soda niter (sodium nitrate) was studied in PBE+D3, where its theoretical Eg equals 2.89 eV.
WMo2N3 (Cmc2_1, no. 36) (P = 5 GPa) was studied in r²SCAN, where its longest center-to-vertex distance in the N coordination polyhedron equals 2.188 Å and its volumetric strain equals -1.298 %.
Within GGA-PBE, CsCl-type NiGa (remark: without LO-TO splitting) is found to have a maximum zone-center phonon frequency (no LO-TO splitting) of 199 cm^-1.
half-Heusler ZrCoAs was studied in TASK, where its electron effective mass equals 1.91 m_0.
Zr4C3 (R-3m, no. 166) was studied in PBE+D3(BJ), where its calculated density equals 6.533 g/cm3, its average nearest-neighbor distance ⟨dNN⟩ equals 2.274 Å, its lattice constant a equals 3.323 Å, its c equals 31.97 Å and its d_avg (Zr site to first-shell neighbours) equals 2.321 Å.
Co3NiSi4 (R3, no. 146) ((11-20) in-plane biaxial strain of -2%) was studied in GGA-PBEsol, where its volume equals 10.4 Å3/atom.
Within r²SCAN, delta′-dititanium nitride (I4_1/amd, no. 141) ((001) in-plane biaxial strain of -1.5%) is found to have an electronic density of states at the Fermi level N(EF) of 0.370 states/eV per atom, an E(ε) − E(0) of 8.922 meV/atom and an avg. in-plane stress (+ = tension) of -7.897 GPa.
PdNi3GeSi3 (Pm, no. 6) was studied in PET-OMat-S (machine-learned potential), where its arithmetic mean of the Voigt and Reuss shear moduli equals 55.22 GPa, its isotropic Young's modulus in the Voigt–Reuss–Hill (VRH) scheme equals 147.4 GPa, its Poisson's ratio (Hill) equals 0.335, its longitudinal wave velocity of the polycrystalline aggregate equals 5.679 km s⁻¹, its S-wave velocity of the polycrystalline material equals 2.832 km s⁻¹ and its Debye temperature derived from elastic moduli equals 399.8 K.
MoAg (Cmmm, no. 65) ((001) in-plane biaxial strain of -0.8%) was studied in GGA-PBEsol, where its longest center-to-vertex distance in the Mo coordination polyhedron equals 3.375 Å and its strain perpendicular to the (001) plane equals 0.720 %.
HfZrCN (P2/m, no. 10) (initialized in form 1 of P2/m) was studied in GGA-PBEsol, where its volume equals 12.0 Å3/atom.
Within rigid-ion Morse (force field), rutile TiO2 (P42/mnm) is found to have an arithmetic mean of the Voigt and Reuss shear moduli of 131.6 GPa, an isotropic Young's modulus in the Voigt–Reuss–Hill (VRH) scheme of 330.9 GPa, an elastic tensor component C11 of 348.0 GPa, an elastic tensor component C12 of 160.3 GPa, an elastic tensor component C13 of 144.8 GPa and an elastic tensor component C33 of 456.6 GPa. Experimentally, it has a shear modulus of 110 GPa (rutile, 298 K), a Young's modulus of 284.2 GPa (rutile, polycrystal, 298 K), a C11 of 271.4 GPa (rutile, single crystal, 298 K, adiabatic), a C12 of 176.6 GPa (rutile), a C13 of 149.57 GPa (rutile, single crystal, 298 K) and a C33 of 480 GPa.
Within r²SCAN, Ca4Ni2O7 (Cmce, no. 64) is found to have a theoretical gap between occupied and unoccupied bands at the sampled k-points (may overestimate the band gap, reported as 0 below 0.1 eV) of 0.45 eV.
Sn3SiO8 (R-3) was studied in LDA, where its hole conductivity effective mass (directional harmonic mean) equals 2.177 m_0.
Within LDA, As3Sb (Pm) (at 0.5 GPa) is found to have a lowest zone-centre optic mode frequency (negative when imaginary) of 64.80 cm^-1.
Within r²SCAN, PbCaTa2O6 (P4/mmm) (at 8 GPa) is found to have a density of states within about 0.2 eV of the Fermi energy of 0.366 states/eV per atom.
ordered W0.5Mo1.5AgPt (Pmm2, no. 25) was studied in GGA-PBEsol, where its formation energy from the elements equals 0.11 eV/atom.